Computed values

| Formula | Symmetry | Case | Functional | Calculated band gap Eg [eV] | experiment |
|---|---|---|---|---|---|
| B2 RuAl | Pm-3m | -1.5% uniaxial strain along [111] | PBEsol | 0.00 | unstrained RuAl (Pm-3m): band gap = 0 eV (metallic, no gap) |
| orthorhombic Mo5Si | Cmmm | - | HSE06 | 0.00 | - |
| orthorhombic RuRh2 | Immm | - | HSE06 | 0.00 | - |
| orthorhombic Ga3AlP3As | Pmm2 | - | HSE06 | 2.07 | - |
| MnNi5 | Cmmm | +1.12% shear strain between [100] and [010] | HSE06 | 0.00 | - |
| orthorhombic Sc2S2Te | Immm | biaxially strained by +4.5% in the (100) plane, cell otherwise fixed | PBEsol0 | 2.25 | - |
| tetragonal Ba5Sb2OTe | P4/mmm | - | LDA (VWN) | 0.48 | - |
| rhombohedral CdB2GeO6 | R-3 | - | B1WC | 5.08 | - |
| triclinic AgZn3InO5 | P1 | - | r2SCAN0 | 2.43 | - |
| trigonal Ga4Te3Se | P3m1 | - | GLLB-SC | 0.99 | - |
| triclinic K2Se2P2TeS | P1 | - | AM05 | 1.30 | - |
| trigonal Ca2SnSe3 | P-3m1 | - | HSE06 | 1.88 | - |
| tetragonal NbMoN | P4/nmm | biaxially strained by +2% in the (001) plane, cell otherwise fixed | BLYP | 0.00 | - |
| monoclinic AgHg2AlSe2S2 | Cm | - | evGW0@r2SCAN | 0.98 | - |
| T′-La2CuO4 | I4/mmm | +3% biaxial strain in the (110) plane, other dimensions held | HISS | 0.00 | - |
| orthorhombic SrMnRhAs2 | F222 | - | r2SCAN | 0.00 | - |